Simulation summary

MgCdS2 (P3m1), -2% uniaxial strain along [11-20] by PBEsol -> volume 23.5 Å^3/atom
Hg2 Se1 Te1 (P-4m2), uniaxial strain ∥ [001]: -4.5% by LDA -> volume 30.7 Å^3/atom
Al1 Cu2 In1 O4 (P-3m1), under biaxial strain of -2.4% in the (0001) plane, other dimensions fixed by PBEsol -> ⟨dNN⟩ 1.883 Å, shortest center-to-vertex distance in the Cu coordination polyhedron 1.831 Å, first-shell Cu bond distance (max.) 1.841 Å
S1 Se3 W2 (Pmn2_1) by PET-OMAD-S+D3(BJ) (machine-learned potential) -> volume 18.3 Å^3/atom
Hf1 Pd1 Si1 (Pnma), under 15 GPa pressure by PBE -> unit-cell edge length a 6.423 Å, cell parameter along the b axis 3.795 Å, cell length c 7.441 Å, ρ_calc 11.46 g/cm^3, ⟨dNN⟩ 2.515 Å, shortest center-to-vertex distance in the Pd coordination polyhedron 2.435 Å [observed: Hf1 Pd1 Si1 (Pnma): a = 6.57, b = 3.874, c = 7.565 Å (diffraction, on the paper's own axes)]
Nb1 S2 (P6_3mc) by PET-OMat-S (machine-learned potential) (remark: doubtful: it includes the strain energy of another functional's geometry) -> formation energy -0.97 eV/atom [observed: Nb1 S2 (phase not stated): formation enthalpy -356 kJ/mol (298.15 K)]
Mo1 Re1 S4 (P-3m1) by rev-vdW-DF2 -> unit-cell edge length a 3.163 Å, cell length c 24.39 Å, ρ_calc 6.449 g/cm^3, ⟨dNN⟩ 2.406 Å
PbSiCSn (P3m1) by rev-vdW-DF2 -> unit-cell edge length a 3.252 Å, cell length c 26.85 Å, ρ_calc 7.417 g/cm^3, ⟨dNN⟩ 2.350 Å
RuAg (Cmmm), at 9 GPa by PBEsol -> density of states within about 0.2 eV of the Fermi energy 1.314 states/eV per atom, average electron speed at the Fermi level 3.691 10⁵ m/s, spin polarization around the Fermi energy 1.57 %, largest on-site spin moment 0.329 μ_B
CsPbCl2Br perovskite (P4/mmm), uniaxial strain ∥ [100]: -3% by SCAN -> calculated bandgap energy 1.67 eV [observed: unstrained CsPbCl2Br (alloy, Pnma): band gap 2.88 eV]
Bi1 Sb1 (R3m) by r2SCAN -> formation energy -0.01 eV/atom
Cl4 Ge1 Sn1 (C2/m) by rev-vdW-DF2 -> formation energy -1.02 eV/atom
Ta2O5 (I4/mmm), at 2.5 GPa by HSE06@PBE -> calculated bandgap energy 3.50 eV [observed: Ta2O5 (phase not stated): band gap 4.0 eV (n-type)]
Ge1 Si3 Sn2 (I-4m2), applied [001]–[110] shear of +6.75% by PBEsol -> ⟨dNN⟩ 2.492 Å, shortest center-to-vertex distance in the Ge coordination polyhedron 2.433 Å, first-shell Ge bond distance (max.) 2.483 Å
Cd1 Fe1 Mn1 Pb1 (P4mm) by SevenNet-l3i5 (machine-learned potential) -> formation energy 0.48 eV/atom
Cu1 Se4 Zr2 (Fd-3m) by PBEsol -> volume 22.4 Å^3/atom